When the neutral N vacancy (next to 1 Al, 1 Ga and 2 In) in InGaAlN3 [Cm, no. 8] (36-atom cell) is calculated with PBE, the computed largest Eg near the Fermi energy is 1.849 eV and the computed E_LUMO − E_HOMO is 0.000 eV.
We ran PBE on a neutral Cl vacancy in Ag2ClBr [R-3m] (under -1.5% of biaxial strain in the (0001) plane ({111} on the underlying cubic axes), 28-atom cell) and found that its computed largest Eg near the Fermi energy is 0.593 eV and its computed E_LUMO − E_HOMO is 0.000 eV.
Measurements on undoped SiC (4H, P63mc) find a band gap of 3.23 eV (indirect). When C-site N (site 2 of 2) in 4H-SiC (1 in 16) is calculated with r²SCAN, the computed largest Eg near the Fermi energy is 1.786 eV and the computed E_LUMO − E_HOMO is 0.000 eV.
We ran HSE06+D3(BJ) on a neutral S interstitial in W4S7Se [P3m1, no. 156] (48-atom cell) and found that its computed largest Eg near the Fermi energy is 1.039 eV and its computed E_LUMO − E_HOMO is 1.039 eV.
We ran HSEsol on Pb3ZrTi2O9 [Pmm2, no. 25] and found that its computed largest Eg near the Fermi energy is 3.283 eV and its computed E_LUMO − E_HOMO is 3.283 eV.
When neutral Sb on the Bi site (site 1 of 2) in a sheet of Bi2InSbTe6 (20-atom cell) is calculated with PBE+D3, the computed largest Eg near the Fermi energy is 0.357 eV and the computed E_LUMO − E_HOMO is 0.357 eV.
When As-site Se (next to 1 Ga and 3 In) in InGaPAs [P3m1, no. 156] (1 in 8) is calculated with rSCAN, the computed largest Eg near the Fermi energy is 0.523 eV and the computed E_LUMO − E_HOMO is 0.000 eV.
Experiment gives undoped SrTaNO2 (tetragonal perovskite, I4/mcm) a band gap of 2.1 eV (powder, diffuse reflectance). We ran r²SCAN on a neutral O vacancy (site 4 of 4) in SrTaNO2 [C2/m] (40-atom cell) (remark: doubtful: the moment doesn't fit the electron count, so bands are partly filled on this k-mesh) and found that its computed largest Eg near the Fermi energy is 0.716 eV and its computed E_LUMO − E_HOMO is 0.000 eV.
We ran PBEsol on Te-site Bi in Mg3Ag2Te4 [P-43m, no. 215] (1 in 16) and found that its computed largest Eg near the Fermi energy is 0.563 eV and its computed E_LUMO − E_HOMO is 0.000 eV.
Measurements on PbTe (Fm-3m) find a band gap of 0.19 eV (rock salt, 4 K, earlier experiment). We ran HSE06 on altaite (PbTe) and found that its computed largest Eg near the Fermi energy is 1.108 eV and its computed E_LUMO − E_HOMO is 1.108 eV.
We ran PBEsol on Sn substituting for Ga in InGaSc2N4 [P3m1] (1 in 4) and found that its computed largest Eg near the Fermi energy is 1.171 eV and its computed E_LUMO − E_HOMO is 0.000 eV.
When neutral Si on the Ge site in Si7Ge [Cm, no. 8] (32-atom cell) is calculated with r²SCAN, the computed largest Eg near the Fermi energy is 0.580 eV and the computed E_LUMO − E_HOMO is 0.580 eV.
In experiments on undoped TiO2 (phase not stated), the band gap is 3.0 eV (298 K). When a neutral O vacancy (2-fold site) in TiO2 [Pnma] (24-atom cell) is calculated with PBE, the computed largest Eg near the Fermi energy is 2.726 eV and the computed E_LUMO − E_HOMO is 0.067 eV.
We ran HSE06 on Ge-site Al in GeSi5 [P-3m1, no. 164] (1 in 8) and found that its computed largest Eg near the Fermi energy is 0.874 eV and its computed E_LUMO − E_HOMO is 0.000 eV.
We ran rev-vdW-DF2 on W3MoSSe7 [P3m1] and found that its computed largest Eg near the Fermi energy is 0.836 eV and its computed E_LUMO − E_HOMO is 0.836 eV.
We ran PBE on Mg substituting for Li in LiC [Immm] (under -1% of biaxial strain in the (001) plane, 1 in 32) and found that its computed largest Eg near the Fermi energy is 3.129 eV and its computed E_LUMO − E_HOMO is 0.000 eV.